Cd4AtI7 (No. 8) by rVV10 => theoretical smallest direct gap 1.723 eV
SrCuSeF (No. 129) by PBEsol => theoretical smallest direct gap 1.298 eV; vs experimental value: SrCuSeF (P4/nmm): band gap 2.8 eV (film, UV-vis-NIR optical transmission)
Ba5Sb2OTe (No. 123), cell parameters taken from Ba5Sb2OSe by r2SCAN0 => theoretical smallest direct gap 1.846 eV
K4Li2AlGaP4 (No. 23), biaxial ε∥ = +1.5%, (001) plane by GLLB-SC => theoretical smallest direct gap 3.387 eV
HfSn3O8 (No. 3) by mBJ => theoretical smallest direct gap 4.175 eV
AgCdHgBSe4 (No. 82), [100] axis strained uniaxially by +3% by r2SCAN => theoretical smallest direct gap 0.209 eV
sodium carbide (No. 71) by GW (G0W0 from HSE06) => theoretical smallest direct gap 6.389 eV
Ta2Co2AlBi (No. 122) by vdW-DF2 => theoretical smallest direct gap 0.826 eV
Yb4Sb2O (No. 139) by HSE06 (remark: 4f levels left out) => theoretical smallest direct gap 1.363 eV
LuAl2GaN4 (Cmmm) by r2SCAN => theoretical smallest direct gap 2.830 eV
C6H3Cl3 (No. 15) by DSH => theoretical smallest direct gap 6.718 eV
Si2H2Cl4 (No. 14) by rVV10 => theoretical smallest direct gap 4.405 eV
gallium dibromide (No. 8) by optB88-vdW => theoretical smallest direct gap 2.973 eV
Sr2CdBi2 (No. 36) by HSE06 => theoretical smallest direct gap 0.486 eV, hole mass (harmonic mean over directions) 0.220 m_e
C10H10O4Te2 (No. 2), pressure: 1 GPa by r2SCAN+D3(BJ) => theoretical smallest direct gap 2.888 eV
C2H6Hg (No. 14) by GW (G0W0 from HSE06) => theoretical smallest direct gap 6.609 eV
Tl6OSe2 (P-3m1) by LDA => theoretical smallest direct gap 0.482 eV
SrGa2Te4 (No. 66) by HSE06@PBE => theoretical smallest direct gap 1.226 eV; vs experimental value: SrGa2Te4 (I4/mcm): band gap 0.93 eV (powder, 295 K, diffuse reflectance)
Y3ScO6 (No. 148) by LDA => theoretical smallest direct gap 4.475 eV
CuAgC4N6 (No. 38), biaxial ε∥ = +2%, (001) plane by OFR2 => theoretical smallest direct gap 2.487 eV
C2ZnN2 (No. 122), pressure: 4 GPa by HSE06+D3 => theoretical smallest direct gap 6.914 eV
C6H10S2 (No. 14) by HSE06+D3 => theoretical smallest direct gap 4.742 eV, hole mass (harmonic mean over directions) 1.471 m_e
SbScO3 (R3m) by DSH => theoretical smallest direct gap 5.486 eV, median energy of the optical transitions 9.041 eV
C10H8N2S2 (No. 14), pressure: 0.5 GPa by HSE06+D3 => theoretical smallest direct gap 3.945 eV